Computed values

| Crystal | Space group | System | Theory | Remark | Result | measured |
|---|---|---|---|---|---|---|
| Sc$_{2}$O$_{3}$(0001) slab | R$\bar{3}$c, rhombohedral | d$_{slab}$ = 4.7 Å | LDA | - | theoretical E$_{g}$ 2.52 eV | bulk Sc2O3 (Ia-3): band gap = 6.3 eV |
| CsRbO$_{2}$ | Imm2, orthorhombic | - | rSCAN | doubtful: it includes the strain energy of another functional's geometry | alloy formation enthalpy from the Immm parent compounds CsO and RbO 7.373 meV/atom | - |
| cinnabar-type HgSe(10$\bar{1}$0) slab | P3$_{1}$21, trigonal | d$_{slab}$ = 9.8 Å | PBE | - | ionisation energy 5.56 eV | HgSe (F-43m): ionisation energy = 5.8 eV (photoelectric threshold) |
| Al$_{4}$As$_{3}$P | P$\bar{4}$3m, cubic | - | PBEsol | - | formation energy from the elements -0.46 eV/atom | - |
| MoSeS | P$\bar{3}$m1, trigonal | neutral $\mathrm{Mo_{S}}$, biaxially strained by +3.6% in the (0001) plane (ordered-cell indices), supercell of 24 atoms | r2SCANh | doubtful: the cells may differ in a second way, such as a distortion that only some of them made, so their differences needn't come from the stated change | theoretical widest DOS gap near the Fermi level E$_{F}$ 0.598 eV; theoretical HOMO-LUMO energy gap ΔE$_{HL}$ 0.598 eV | MoSeS (P3m1): band gap = 1.96 eV (film, 1 layer, 13 K, scanning tunnelling spectroscopy) |
| Mg$_{2}$SSe | P$\bar{4}$m2, tetragonal | - | PET-MAD-S 1.6 (machine-learned potential) | - | cell volume per atom 24.5 Å³ per atom | - |
| TiSnS$_{2}$Se$_{2}$ | P3m1, trigonal | $\mathrm{Sb_{Ti}}$, 1 out of 4 | r2SCAN+rVV10 | - | ΔE$_{sub}$ 3.49 eV | - |
| WMoSe$_{3}$Te | P3m1, trigonal | $\mathrm{Bi_{W}}$, 1 out of 4 | LDA | doubtful: it includes the strain energy of another functional's geometry | ΔE$_{sub}$ 4.25 eV | - |